Calculated properties

Calculations on CdCl2 (cadmium chloride) (space group R-3m) with LDA+SOC yield a conduction-band effective mass of 0.34 m_0.

Calculations on TaVCN (space group Pmm2) with r2SCAN yield a near-Fermi-level density of states (DOS, window half-width ≈ 0.2 eV) of 0.640 states/eV per atom.

With PW91, we obtain for Fe6PtCo (space group P4/mmm) a near-Fermi-level density of states (DOS, window half-width ≈ 0.2 eV) of 0.657 states/eV per atom, a spin polarisation in the vicinity of the Fermi level of -32.71 % and a largest on-site spin moment of 2.694 μB.

Calculations on Cd2AsI (space group R-3m) with PET-MAD-S 1.6 (machine-learned potential) yield a frequency of the lowest Γ-point optical mode (negative values denote imaginary frequencies) of -26.85 1/cm.

Calculations on a two-dimensional crystal of ZrMo2O8 (zirconium molybdate) (ε_biax = +0.5% in plane) with CHGNet 0.3.0+D3(BJ) (machine-learned potential) yield an energy relative to the unstrained structure of 0.224 meV/atom and an avg. in-plane σ2D (tension > 0) of 0.254 N/m.

In the lab, unstrained SiC (3C (zinc blende), F-43m) shows a highest zone-centre phonon of 797.5 cm⁻¹ (292 K, FTIR reflectance). Calculations on SiC (space group P-6m2) (+1.2% biaxial strain in the (0001) plane) with LDA (remark: without LO-TO splitting) yield an ω_max(Γ) of 986 1/cm.

With PBE0@PBE, we obtain for SnGeSSe3 (space group P3m1) a calculated E_gap of 1.2 eV.

Calculations on CdBe4S5 (space group R3m) with PET-OMAD-S (machine-learned potential) yield a Hill shear modulus of 45.24 GPa, a polycrystalline Young's modulus (Hill) of 114.6 GPa, an elastic constant C11 of 137.9 GPa, an elastic constant C12 of 48.09 GPa, an elastic constant C13 of 43.19 GPa and an elastic constant C33 of 197.2 GPa.